Computed values

Calculations on LiIrTe2 [P-3m1] (+4.5% shear, axes [11-20] and [1-100]) with DFT-PBEsol yield a softest optical mode frequency at q = 0 (negative if unstable) of 142.7 cm⁻¹. Calculations on SrCaY2Au4Zn4 [C2/m] (+1.2% biaxial strain in the (001) plane) with DFT-PBEsol (remark: without LO-TO splitting) yield an ω_max(Γ) of 187 cm⁻¹. With PET-OMat-S (machine-learned potential), we obtain for AgCdInS3 [Cm] (remark: without LO-TO splitting) an ω_max(Γ) of 315 cm⁻¹. Calculations on BaAl5 [P6/mmm] with DFT-PBEsol yield a D_calc of 3.383 g/cm³, a ⟨d_NN⟩ of 2.838 Å, a unit cell dimension a of 4.564 Å, a lattice constant c of 7.409 Å and a mean first-shell distance ⟨R⟩ for the Al site of 2.855 Å. Calculations on Cs2PoBr2Cl4 [I4/mmm] with DFT (LDA) (remark: doubtful: it includes the strain energy of another functional's geometry) yield an enthalpy of mixing ΔH_mix from the Fm-3m end members Cs2PoBr6 and Cs2PoCl6 of 3.915 meV per atom. Calculations on scheelite-type YVO4 with HSEsol (remark: without LO-TO splitting) yield an ω_max(Γ) of 889 cm⁻¹. Experiment gives it a highest zone-centre phonon of 828 cm⁻¹ (Raman scattering). With DFT-PBEsol, we obtain for In2Ga2AlAs5 [I-4m2] (+1.6% biaxial strain in the (001) plane, other dimensions held) a softest optical mode frequency at q = 0 (negative if unstable) of 46.97 cm⁻¹. With optB88-vdW, we obtain for TaP [I41md] (remark: without LO-TO splitting) an ω_max(Γ) of 403 cm⁻¹. When it is measured, the highest zone-centre phonon is 411 cm⁻¹ (single crystal, Raman at room temperature).